Calculated properties

AgKTe [P4/nmm], under uniaxial strain of +0.5% in the [100] direction
functional: PBE
energy difference ΔE with respect to the unstrained lattice: 0.088 meV per atom
applied uniaxial stress (σ > 0 for tension): 0.177 GPa

AsCl6CuK2 [Fm-3m], constrained to the K2CuSbCl6 lattice
functional: PBE
calculated direct band gap: 1.492 eV

ScInN2 [P4/mmm], -2% uniaxial strain along [110]
functional: PBEsol
lowest Γ-point phonon frequency excluding acoustic modes (imaginary reported as negative): 139.8 1/cm

Mo3Se3Te5W [Pm], +3% biaxial strain parallel to (001), zero out-of-plane strain
functional: r2SCAN+D3(BJ)
calculated band gap E_g: 0.00 eV

AlSb, ε_biax = +1.6% in the (001) plane
functional: PBEsol+D3(BJ)-ATM
calculated direct band gap: 1.463 eV
experiment: unstrained AlSb (F-43m): smallest direct gap = 2.15 eV

K2NbO6Ta [R3m]
functional: PBEsol
calculated direct band gap: 1.970 eV

CuLiSb [P6_3mc]
functional: SCAN
remark: doubtful: it includes the strain energy of another functional's geometry
formation enthalpy: -0.33 eV/atom

BiHf6Sb [P-6m2]
functional: SevenNet-l3i5 (machine-learned potential)
remark: without LO-TO splitting
highest phonon wavenumber at q = 0 (without LO–TO splitting): 122 1/cm

NaCl-type TeZn
functional: r2SCAN
volume: 23.6 Å3/atom
experiment: TeZn (F-43m): volume = 28.22 Å³/atom (diffraction)

BiInO6Pb2 [Fm-3m]
functional: PBEsol
calculated band gap E_g: 0.00 eV

rhombohedral LiMnO2 [R-3m]
functional: PET-OMat-S (machine-learned potential)
remark: not the ground state
volume: 9.5 Å3/atom
experiment: LiMnO2 (Pmmn): volume = 9.26 Å³/atom (diffraction)

GaN2Sb [P-4m2]
functional: RPBE
D(E) averaged from about 0.2 eV below to about 0.2 eV above E_F: 0.380 states/eV per atom
average v_F: 4.178 10⁵ m/s

PtTe2, sheet
functional: HSE06@PBE
IP: 5.00 eV

CuMn4O8 [R-3m]
functional: PET-OMat-S (machine-learned potential)
remark: without LO-TO splitting
highest phonon wavenumber at q = 0 (without LO–TO splitting): 567 1/cm

Ba2S6VZr [P-3m1], ε_biax = -0.75% in the (11-20) plane
functional: CHGNet 0.3.0 (machine-learned potential)
volume: 24.8 Å3/atom

ordered NiGe0.5Si0.5 [P2_1/m], ε_biax = +0.8% in the (100) plane
functional: RPBE
D(E) averaged from about 0.2 eV below to about 0.2 eV above E_F: 0.344 states/eV per atom
mean biaxial stress (tension positive): 1.400 GPa

Mo5Ni [Cmmm], at p = 7.5 GPa
functional: PBEsol
lattice parameter a: 3.167 angstrom
cell parameter along the b axis: 12.66 angstrom
c-axis lattice parameter: 4.259 angstrom
volumetric mass density: 10.47 g cm⁻³
mean nearest-neighbour distance: 2.600 angstrom
mean distance between the molybdenum site and the 14 closest atoms: 2.825 angstrom

Ga2Cu [P4/mmm]
functional: PBEsol
D(E) averaged from about 0.2 eV below to about 0.2 eV above E_F: 0.351 states/eV per atom
average v_F: 10.70 10⁵ m/s

ordered Mg0.5Zn0.5O [P3m1], ε_biax = -1.5% in the (0001) plane
functional: rigid-ion Morse (force field)
energy difference ΔE with respect to the unstrained lattice: 2.764 meV per atom
mean biaxial stress (tension positive): -2.589 GPa

Ge3MoSi5W3 [P4mm]
functional: PET-OMAD-S (machine-learned potential)
volume: 13.9 Å3/atom

ordered AlAs0.5Sb0.5 [P-4m2]
functional: WC
average electron effective mass: 0.09 mₑ

AlGaIn4Te6, freestanding sheet
functional: PBEsol
remark: doubtful
conduction band minimum below the vacuum level: 3.86 eV

S2Se2VW [P-6m2], under uniaxial strain of -2% in the [1-100] direction
functional: PBE+D3(BJ)
D(E) averaged from about 0.2 eV below to about 0.2 eV above E_F: 0.426 states/eV per atom
electron spin polarization in an energy window around E_F: -38.87 %
largest local magnetic moment (spin contribution): 0.659 μB
energy difference ΔE with respect to the unstrained lattice: 4.436 meV per atom
applied uniaxial stress (σ > 0 for tension): -3.934 GPa

Al2AsGaSb2 [Imm2], at p = 3 GPa
functional: r2SCAN
remark: without LO-TO splitting
highest phonon wavenumber at q = 0 (without LO–TO splitting): 373 1/cm